Simulation summary

ordered NiGe0.125Si0.875 in Pm, No. 6 was studied in GFN1-xTB (tight binding) (remark: doubtful: it relaxed to a cell whose proportions differ from the given one's by over 8%), where its minimum optical phonon frequency ω_min at the Γ point (imaginary modes negative) equals 53.73 cm⁻¹.

Within DFT (PBE), ordered ZnS0.5Se0.5 in P-4m2, No. 115 (+1.5% biaxial strain in the (110) plane, other dimensions held) (remark: without LO-TO splitting) is found to have a top zone-centre optical mode of 259 cm⁻¹.

Within HSEsol, an ultrathin sheet of GaSe is found to have a theoretical band gap E_g of 2.84 eV.

Within PBE+D3, AuInSeTe in P3m1, No. 156 is found to have a formation enthalpy of -0.07 eV/atom.

An ultrathin sheet of MoS2 (+1.6% biaxial strain in its plane) was studied in REBO (force field), where its strain energy per atom equals 9.005 meV/atom and its mean in-plane stress (σ_xx + σ_yy)/2 (negative in compression) equals 3.021 N/m.

Within MACE-MPA-0 (machine-learned potential), InAlO3 in C2/m, No. 12 is found to have a minimum optical phonon frequency ω_min at the Γ point (imaginary modes negative) of -29.98 cm⁻¹.

WGePbO6 in P2 (on the lattice of ZrGePbO6) was studied in LAK (remark: doubtful), where its electron effective mass equals 1.18 mₑ.

InCrBr3 in P21/c was studied in rev-vdW-DF2, where its shortest Cr–X distance (X in the first shell) equals 2.505 Å and its maximum distance from Cr to its first-shell neighbors equals 2.567 Å.

TaNb6C7 in P-6m2, No. 187 was studied in PET-MAD-S 1.6 (machine-learned potential), where its elastic stiffness c44 equals 17.37 GPa.

BaGa2Al2 in C2/m, No. 12 was studied in DFT (PBEsol), where its avg. NN distance at the Ba site (16 neighbors) equals 3.513 Å.

Within PET-OMat-S (machine-learned potential), CaSi2 in P4132 (remark: without LO-TO splitting) is found to have a top zone-centre optical mode of 439 cm⁻¹. Measurements on CaSi2 (layered Zintl phase, R-3m) find a highest zone-centre phonon of 415 cm⁻¹ (powder, Raman spectroscopy).

Within HSE06@PBE, AgCd2GaS4 in Pmn21 is found to have a theoretical band gap E_g of 2.18 eV. In the lab, it shows an optical gap of 2.15 eV (orthorhombic, 300 K).

Within r2SCAN meta-GGA, IrCoGeSi in P21, No. 4 (-1% uniaxial strain along [001]) is found to have a maximum distance from Si to its first-shell neighbors of 3.054 Å and an avg. transverse strain ε_T of 0.357 %.

Al2InGaO6 in R3, No. 146 (-0.8% uniaxial strain along [11-20]) was studied in PET-OMAD-S+D3(BJ) (machine-learned potential), where its strain energy per atom equals 0.604 meV/atom and its applied uniaxial stress (σ > 0 for tension) equals -2.518 GPa.

Sr2BN2Br in R-3m, No. 166 was studied in DFT (PBEsol) (remark: without LO-TO splitting), where its top zone-centre optical mode equals 1729 cm⁻¹.

LaLuSc2O6 in P-3m1, No. 164 was studied in DFT (PBE), where its formation enthalpy equals -3.44 eV/atom.

Within bond-order (force field), ordered Cd0.5Zn0.5Te in P3m1, No. 156 (+0.5% biaxial strain in the (0001) plane) is found to have a strain energy per atom of 0.470 meV/atom and a ⟨σ_∥⟩ (tension positive) of 0.461 GPa.

Within EAM (force field), dhcp Al in P63/mmc, No. 194 (+3% biaxial strain in the (0001) plane, other dimensions held) (remark: without LO-TO splitting) is found to have a top zone-centre optical mode of 286 cm⁻¹.

NiAs-type PtSb in P63/mmc (-2% biaxial strain in the (11-20) plane) was studied in LDA (VWN), where its electronic DOS in a window of about ±0.2 eV centered on the Fermi energy equals 0.448 states/eV per atom.

GaFe3O6 in R3, No. 146 was studied in revPBE, where its largest local spin magnetic moment μ_spin equals 3.678 μB.

Within DFT (PBEsol), TiPO4 in Cmcm, No. 63 is found to have a maximum distance from O to its first-shell neighbors of 1.580 Å.

Within PBE+D3(BJ), CdZnSSe in P3m1 is found to have an electron effective mass of 0.11 mₑ.

CaMnTe2 in C2/m was studied in DFT-LDA, where its total magnetic moment per atom equals 0.00 μB/atom.

Within r2SCAN meta-GGA, monoclinic K2SnCl6 (+2.4% biaxial strain in the (010) plane) is found to have an electron effective mass of 0.79 mₑ.

Within PBEsol+D3, Mg2GaAl3O8 in Cm, No. 8 (remark: doubtful: it includes the strain energy of another functional's geometry) is found to have a formation enthalpy of -2.76 eV/atom.

La2O3 in Pnma, No. 62 was studied in PBE+D3(BJ) (remark: doubtful: it includes the strain energy of another functional's geometry), where its ΔE relative to Ia-3 equals 69.37 meV/atom.

Within BLYP, CuBiNF in P3m1, No. 156 is found to have an atomic volume of 18.6 A^3/atom.

Within DFT (PBEsol), MnFePtNi9 in P3m1, No. 156 (-2.4% biaxial strain in the (0001) plane) is found to have an out-of-plane strain normal to (0001) of 1.479 %.

Within DFT-LDA, AlB5As6 in Amm2, No. 38 (remark: doubtful: so small a gap may close between the k-points) is found to have a theoretical band gap E_g of 0.10 eV.

ordered Ga0.5Al0.5As in P3m1, No. 156 (at 1 GPa) was studied in PBE+D3(BJ), where its orientationally averaged effective hole mass (harmonic average) equals 0.180 mₑ.

Within DFT (PBEsol), YInGa6N8 in C2/m, No. 12 is found to have a formation enthalpy of -0.24 eV/atom.

Within RPBE, Be in P63/mmc, No. 194 (at 4 GPa) is found to have an electronic DOS in a window of about ±0.2 eV centered on the Fermi energy of 0.047 states/eV per atom.